1. Sc5FePd4 in P4/mmm: r2SCAN volume per atom 17 Å3/atom
2. Pd2AuMg in P42/mmc: PET-OMat-S (machine-learned potential) volume per atom 16 Å3/atom
3. MgBeCd₂Te₄ in P3m1, #156: AM05 volume per atom 31 Å3/atom
4. Na2IrF6 in P-31m, -0.5% biaxial strain in the (0001) plane: HSE06 volume per atom 13 Å3/atom
5. silver tetracyanoborate in P4̄3m, #215: HSE06 volume per atom 19 Å3/atom
6. Pd₂B in I4/mcm, #140: r2SCAN volume per atom 12 Å3/atom [measured: Pd2B (Pnnm): volume = 12.47 Å³/atom (diffraction)]
7. SrCd₃Au₄ in P3m1, #156: HISS volume per atom 23 Å3/atom
8. C₁₀H₁₆N₂O₈Pd in P1, #1, at 1 GPa: rVV10 volume per atom 8 Å3/atom [measured: C10H16N2O8Pd (P1) at ambient pressure: volume = 8.65 Å³/atom (200 K, diffraction)]
9. Nb₈Cd in I4/mmm, #139: vdW-DF2 volume per atom 20 Å3/atom
10. NaIn₃As₂Se₂ in P4̄m2, #115: PBEsol volume per atom 29 Å3/atom
11. Hf2Ti4NiSb in Pm: SG4 volume per atom 17 Å3/atom
12. B2Br3I3 in P-6, at 1 GPa: LDA volume per atom 29 Å3/atom
13. titanium carbide in P6₃/mmc, #194: BLYP volume per atom 11 Å3/atom [measured: TiC (Fm-3m): volume = 10.13 Å³/atom (diffraction)]
14. Hg₃Zn₅S₅Se₃ in P3m1, #156, +1% biaxial strain in the (0001) plane: MACE-MPA-0 (machine-learned potential) volume per atom 24 Å3/atom
15. Hf₃Zr₃RuSb₂ in P6̄2m, #189: PBEsol volume per atom 21 Å3/atom
16. MgGa₆Al in P4/mmm, #123, at 10 GPa: HSE06 volume per atom 16 Å3/atom